| Compound | Space group | System | Functional | Remark | Result | experimental value |
|---|---|---|---|---|---|---|
| WTiGe2Si2 | P4mm | - | PBE | doubtful: it includes the strain energy of another functional's geometry | E<sub>form</sub> -0.19 eV per atom | - |
| Ga2AlN3 | Cm | - | PET-OMat-S (machine-learned potential) | - | V/N 11.4 Å³ per atom | - |
| trigonal AuSbS<sub>2</sub> | P3m1, trigonal | - | MS2 | doubtful: the gap is so narrow that the bands may be crossed or inverted | computed E<sub>g</sub> 0.13 eV | - |
| monoclinic B<sub>2</sub>NAs | Pm, monoclinic | +4.5% shear strain between [001] and [010] | optB88-vdW | - | density of electronic states g(E) within roughly 0.4 eV on either side of the Fermi level 0.112 states/eV per atom | - |
| orthorhombic Cu<sub>2</sub>NiSn | Amm2, orthorhombic | -2% biaxial strain in the (001) plane | PBEsol | - | V/N 13.1 Å³ per atom | unstrained Cu2NiSn (Fm-3m): volume = 13.26 Å³/atom (diffraction) |
| rhombohedral Mg<sub>2</sub>SnSiO<sub>6</sub> | R3, rhombohedral | - | PBEsol | - | effective mass of electrons 0.37 m_0 | - |
| hexagonal SrCuP | P6<sub>3</sub>/mmc, hexagonal | - | PET-OMat-S (machine-learned potential) | - | V/N 21.0 Å³ per atom | - |
| trigonal Cd<sub>2</sub>SSe | P3m1, trigonal | - | optB88-vdW | - | V/N 27.6 Å³ per atom | - |
| YScAl2O6 | P-3m1 | - | PBE | - | elastic tensor component C<sub>13</sub> 142.0 GPa; elastic tensor component C<sub>33</sub> 277.8 GPa; elastic tensor component C<sub>44</sub> 129.9 GPa; VRH Poisson's ratio 0.286; longitudinal sound velocity v<sub>l</sub> (polycrystalline) 8.520 km/s; polycrystalline transverse sound velocity 4.665 km/s | - |
| monoclinic GeSi<sub>9</sub>C<sub>2</sub> | Cm, monoclinic | - | PET-OMAD-S (machine-learned potential) | without LO-TO splitting | maximum zone-center phonon frequency (no LO-TO splitting) 731 cm-1 | - |
| monoclinic LiVOF<sub>3</sub> | P2<sub>1</sub>, monoclinic | - | PBE+U | - | a-axis length 5.391 angstrom; unit-cell parameter b 5.303 angstrom; unit-cell parameter c 5.827 angstrom; conventional-cell β 116.1 ° | - |
| monoclinic Fe<sub>6</sub>ZnGe | P2/m, monoclinic | - | MACE-MPA-0 (machine-learned potential) | - | E<sub>form</sub> 0.07 eV per atom | - |
| orthorhombic ZnGePSb | Pmm2, orthorhombic | on the lattice of ZnSiPSb | PBE | - | Fermi velocity averaged over the Fermi surface 3.769 10⁵ m/s | - |
| trigonal AlBN<sub>2</sub> | P-3m1, trigonal | - | rVV10 | - | computed E<sub>g</sub> 0.00 eV | - |
| cubic AuZnAl | F-43m, cubic | on the lattice of PtZnAl | PBEsol | - | lowest Γ-point phonon frequency excluding acoustic modes (imaginary reported as negative) 181.8 cm-1 | - |
| LaSF | P4/nmm | - | PBEsol | without LO-TO splitting | maximum zone-center phonon frequency (no LO-TO splitting) 335 cm-1 | - |
| orthorhombic ZrTaCo<sub>6</sub>Al<sub>4</sub> | Pmm2, orthorhombic | - | PBE | - | E<sub>form</sub> -0.46 eV per atom | - |
| zinc-blende CdS | - | - | r2SCAN | without LO-TO splitting | maximum zone-center phonon frequency (no LO-TO splitting) 230 cm-1 | CdS (F-43m): highest zone-centre phonon = 246 cm⁻¹ (film, 4.1 nm, 100 K, in situ resonant Raman) |
| orthorhombic TaNbO<sub>5</sub> | Pmc2<sub>1</sub>, orthorhombic | - | PBEsol | - | V/N 17.3 Å³ per atom | - |
| orthorhombic Co<sub>3</sub>Fe<sub>2</sub>Ni | Pmm2, orthorhombic | - | MEAM (force field) | - | bulk modulus B<sub>0</sub> 201 GPa | - |
| C | - | 2D slab, -1.2% biaxial strain in its plane | SCC-DFTB+LJ (tight binding) | - | lowest Γ-point phonon frequency excluding acoustic modes (imaginary reported as negative) 769.5 cm-1 | - |
| monoclinic SbB<sub>2</sub>N<sub>3</sub> | C2/m, monoclinic | - | LDA | - | hole conductivity effective mass (directional harmonic mean) 0.941 m_0 | - |
| orthorhombic ZrNbMo<sub>2</sub>Si<sub>4</sub> | Pmmm, orthorhombic | - | PBE | - | density of electronic states g(E) within roughly 0.2 eV on either side of the Fermi level 0.563 states/eV per atom | - |
| rock-salt SrTe | - | +0.8% biaxial strain in the (001) plane | PBEsol | - | computed E<sub>g</sub> 1.57 eV | unstrained SrTe (Fm-3m): smallest direct gap = 3.6 eV (optical spectroscopy) |
| rhombohedral LiBiNF | R3m, rhombohedral | - | PBE+D3(BJ) | - | lowest Γ-point phonon frequency excluding acoustic modes (imaginary reported as negative) 59.12 cm-1 | - |
| hexagonal Cu<sub>5</sub>Sn<sub>3</sub> | P-6m2, hexagonal | - | SevenNet-l3i5 (machine-learned potential) | - | E<sub>form</sub> 0.11 eV per atom | - |
| cubic BaZrO3 | Pm-3m | +1.6% uniaxial strain along [111], other dimensions held | LDA | - | strain energy per atom 3.051 meV per atom; uniaxial stress σ (positive in tension) 4.520 GPa | - |
| hexagonal NaGaSe<sub>2</sub> | P-6m2, hexagonal | - | PBE+D3(BJ) | - | density of electronic states g(E) within roughly 0.2 eV on either side of the Fermi level 0.539 states/eV per atom | - |
| trigonal MnSnNP | P3m1, trigonal | -1% uniaxial strain along [1-100] | PBE | - | density of electronic states g(E) within roughly 0.2 eV on either side of the Fermi level 0.497 states/eV per atom; Fermi velocity averaged over the Fermi surface 3.207 10⁵ m/s; electron spin polarization in an energy window around E<sub>F</sub> -21.78 %; largest atomic spin magnetic moment 2.443 μB | - |
| ZrSnS<sub>4</sub> | - | 2D slab, on the lattice of ZrSnSe4 | HSE06 | - | computed E<sub>g</sub> 1.28 eV | - |
| W2MoSi6 | Fmmm | -0.8% uniaxial strain along [010] | PBE | - | largest Si–ligand distance in the first coordination shell 2.645 angstrom; ⟨ε<sub>⊥</sub>⟩ 0.140 % | - |
| orthorhombic Cu<sub>3</sub>In<sub>5</sub>Sn<sub>3</sub>Sb | Amm2, orthorhombic | - | PET-OMat-S (machine-learned potential) | - | bulk modulus B<sub>0</sub> 47 GPa | - |